Computed values

According to WC, Mg2SeS (P-4m2, #115) (4 + 4 superlattice) has a volume of 25.0 Å³ per atom.

At the MACE-MPA-0 (machine-learned potential) level, CaAl2O4 (Cmcm, #63) shows a volume of 9.8 Å³ per atom. As measured, CaAl2O4 (P21/c) has a volume of 12.73 Å³/atom (diffraction).

At the r²SCAN level, Ta2Al3 (P4/m) shows a volume of 16.2 Å³ per atom.

At the vdW-DF2 level, Mn3Si (P63/mmc, #194) (remark: not the ground state) shows a volume of 12.0 Å³ per atom. When Mn3Si (Fm-3m) is measured, the volume is 11.67 Å³/atom (diffraction).

According to r²SCAN, clinosafflorite (CoAs2) (-0.5% uniaxial strain along [010]) has a volume of 15.3 Å³ per atom. Measurements on unstrained CoAs2 (P21/c) find a volume of 15.42 Å³/atom (diffraction).

At the r2SCAN-L level, Ti3WAl2 (P4/mmm) shows a volume of 16.1 Å³ per atom.

At the PBEsol level, AlB2-type TaB2 shows a volume of 9.0 Å³ per atom. Measurements on it find a volume of 8.98 Å³/atom (diffraction).

At the LDA level, ZnPd2In (P4/mmm, #123) shows a volume of 15.1 Å³ per atom.

According to r²SCAN, delta-Pd2Al3 (P-3m1) has a volume of 15.9 Å³ per atom.

At the PBEsol level, LiAgInCl3 (Imm2, #44) shows a volume of 23.0 Å³ per atom.

At the HSE06 level, K4Pd2S3O3 (Cm, #8) shows a volume of 19.4 Å³ per atom.

According to r²SCAN, Ni5ZnAl2 (Cmmm, #65) has a volume of 11.3 Å³ per atom.